CoTe6O13 (R-3): theory against experiment

Formation energy: calculated: r2SCAN+U -1.181 eV/atom | experiment: -2213 kJ/mol, or -1.147 eV per atom (formation enthalpy, at 298 K, by acid-solution calorimetry)
Volume: calculated: r2SCAN+U 14.39 Å³/atom | experiment: 14.15 Å³/atom (298 K, diffraction)